Computed values

We ran r2SCAN on intermetallic Mg4FeRh5 (101) in P4/mmm (6.0 Å thin film) and found that its electronic density of states near the Fermi level (within about 0.2 eV) is 0.616 states/eV per atom, its near-E_F spin polarization is -38.39 % and its maximum local spin moment is 3.496 μ_B.
We ran r2SCAN on a neutral S-on-Bi antisite in Y5Bi4S in I4/m (30-atom cell) and found that its electronic density of states near the Fermi level (within about 0.4 eV) is 0.305 states/eV per atom.
When P substituting for Ge in alpha-PbO2-type GeO2 in Pbcn (1 in 8) is calculated with r2SCAN, the substitutional energy is 2.18 eV.
When chalcopyrite MgSiP2 is calculated with PBEsol, the atomic volume is 20.7 Å³/atom. In the lab, it shows a volume of 20.65 Å³/atom (diffraction).
When the (001) surface of BaPd8P2 in C2/m (7.5 Å film) is calculated with MACE-MPA-0 (machine-learned potential), the surface energy σ is 1.11 J/m^2.
We ran PBEsol on a neutral Sb-on-Te antisite (site 1 of 5) in a sheet of Bi2Sb2STe5 (20-atom cell) (remark: doubtful) and found that its WF is 5.12 eV.
When Ti2NbC2N (100) in I4mm (9.2 Å thin film) is calculated with r2SCAN+rVV10, the electronic density of states near the Fermi level (within about 0.2 eV) is 0.370 states/eV per atom.
We ran r2SCAN on the barium magnesium fluoride BaMgF4 in Cmcm and found that its atomic volume is 14.2 Å³/atom. As measured, BaMgF4 (Cmc21) has a volume of 14.44 Å³/atom (100 K, diffraction).
We ran r2SCAN+D3(BJ) on substitutional W on the Mo site (W_Mo) (site 1 of 2) in TaMo3Se6Te2 in P-6m2 (1-in-12 replacement) (remark: doubtful: the cells may differ in a second way, such as a distortion that only some of them made, so their differences needn't come from the stated change) and found that its electronic density of states near the Fermi level (within about 0.4 eV) is 0.207 states/eV per atom.
When the uranium rhenium boride UReB3 in P63/mmc is calculated with HSE06, the electronic density of states near the Fermi level (within about 0.4 eV) is 0.359 states/eV per atom.
When Sn substituting for Ga in L12 ScGa3 in Pm-3m (1 in 24) is calculated with HSE06 (remark: doubtful), the electronic density of states near the Fermi level (within about 0.4 eV) is 0.297 states/eV per atom.
We ran r2SCAN on substitutional Hf on the Ti site (Hf_Ti) in intermetallic TiMoAuAl in Pmmm (1-in-8 replacement) and found that its substitutional energy is 0.29 eV.
We ran SCAN+rVV10 on the tantalum sulfide TaS2 in R-3m and found that its atomic volume is 19.8 Å³/atom. Measurements on TaS2 (Fmm2) find a volume of 35.06 Å³/atom (diffraction).
When substitutional Co on the Cu site (Co_Cu) (site 1 of 2) in kesterite Cu2ZnSnSe4 in I-4 (1-in-8 replacement) is calculated with N12 (remark: doubtful: the moment doesn't fit the electron count, so bands are partly filled on this k-mesh), the M_tot per cell is 2.37 μ_B and the maximum local spin moment is 1.863 μ_B.
When MgCd3Se3Te (11-20) in P3m1 (8.7 Å thin film) is calculated with PBEsol, the VBM depth below vacuum is 5.70 eV.
When substitutional Au on the Cu site (Au_Cu) (site 2 of 2) in lanthanum silver copper fluoride LaAgCu2F8 in C2 (1-in-4 replacement) is calculated with PBEsol, the substitutional energy is 2.19 eV.
We ran HSE06 on substitutional Cu on the Zn site (Cu_Zn) in ilmenite-type ZnGeO3 (1-in-8 replacement) (remark: doubtful: it includes the strain energy of another functional's geometry) and found that its substitutional energy is 2.07 eV.
When the (001) surface of CsTlF2 in C2/m (16.2 Å film) is calculated with vdW-DF3-opt1, the conduction band minimum below the vacuum level is 2.01 eV.
We ran HSE06+D3 on the calcium cadmium iodide CaCdI4 in C2/m and found that its unit-cell edge length a is 16.17 angstrom, its unit cell dimension b is 4.384 angstrom, its unit-cell parameter c is 7.618 angstrom, its mass density is 4.601 g/cm^3, its avg. NN distance r_NN is 3.039 angstrom and its conventional unit-cell parameter β is 118.1 °.
We ran PBEsol on Ti3ZnO in Cmcm and found that its electronic density of states near the Fermi level (within about 0.4 eV) is 0.719 states/eV per atom.
We ran HSE06 on substitutional Ru on the Si site (Ru_Si) in CrB-type ScSi (1-in-14 replacement) and found that its electronic density of states near the Fermi level (within about 0.4 eV) is 0.445 states/eV per atom.
When substitutional In on the Sn site (In_Sn) (8-fold site) in intermetallic Rh5Sn3 in Cmmm (1-in-12 replacement) is calculated with r2SCAN, the substitutional energy is 0.23 eV.
We ran MN15 on a neutral Zn vacancy (V_Zn) (site 1 of 2) in magnesium cadmium zinc oxide MgCd2ZnO4 in Cm (simulation box of 32 atoms) (remark: doubtful) and found that its theoretical largest gap near E_F is 2.256 eV.
When a (010)-oriented surface of cobalt hafnium germanide Co2Hf3Ge4 in C2/m (7.9 Å thin film) is calculated with PET-OMat-S (machine-learned potential), the surface energy σ is 1.47 J/m^2.